Computed values

| compound | symmetry | case | theory | remark | result | expt. |
|---|---|---|---|---|---|---|
| ZrO2 | P42/nmc, No. 137 | +3% [001] uniaxial strain, lateral dimensions fixed | PET-OMat-S (machine-learned potential) | - | energy relative to the unstrained cell 7.385 meV/atom; uniaxial stress, positive in tension 6.371 GPa | - |
| Mo3Ag | P2/m, No. 10 | - | r2SCAN | - | density of states within about 0.2 eV of the Fermi level 0.666 states/eV per atom | - |
| GeBi2Sb2Se7 | P3m1 | +3% shear strain between [1-100] and [0001] | LDA | doubtful: the gap is so narrow that the bands may be crossed or inverted | theoretical band gap 0.07 eV | - |
| CoNiGeSi | Pm, No. 6 | - | PBE | - | volume 12.8 Å³/atom | - |
| CsKPdF6 | F-43m | - | PBEsol | - | lowest optical phonon at the zone centre (negative if imaginary) 40.68 cm⁻¹ | - |
| WC-type NbN | - | - | PBE | - | volume 10.9 Å³/atom | volume 10.44 Å³/atom (diffraction) |
| LiAg2AsO4 | I-42m, No. 121 | - | SevenNet-l3i5 (machine-learned potential) | - | elastic constant C44 10.82 GPa; Poisson's ratio (Hill average) 0.422; longitudinal speed of sound in a polycrystal 3.799 km/s; transverse speed of sound in a polycrystal 1.397 km/s; elastic Debye temperature 196.3 K | - |
| ordered Hf0.2Zr0.8N | I4/m, No. 87 | - | PET-OMat-S (machine-learned potential) | - | shear modulus (Hill average) 130.2 GPa; Young's modulus (Hill average) 330.9 GPa; elastic constant C11 458.6 GPa; elastic constant C12 145.6 GPa; elastic constant C13 115.4 GPa; elastic constant C33 492.0 GPa | - |
| 2Ha-TaSe2 | - | - | LDA | doubtful: it includes the strain energy of another functional's geometry | energy relative to the R3m structure 4.08 meV/atom | - |
| Na2CO3 | P63/mmc | +1.5% biaxial strain in the (0001) plane | PBE | - | theoretical band gap 3.21 eV | - |
| Ga2Al5As7 | C2, No. 5 | (100)-plane biaxial strain: +1.5% | PET-OMat-S+D3(BJ) (machine-learned potential) | - | volume 23.2 Å³/atom | - |
| VRuSi | F-43m, No. 216 | - | PBEsol | - | elastic constant C11 237.7 GPa; elastic constant C12 179.8 GPa; elastic constant C44 46.78 GPa; Poisson's ratio (Hill average) 0.409; longitudinal speed of sound in a polycrystal 6.162 km/s; transverse speed of sound in a polycrystal 2.418 km/s | - |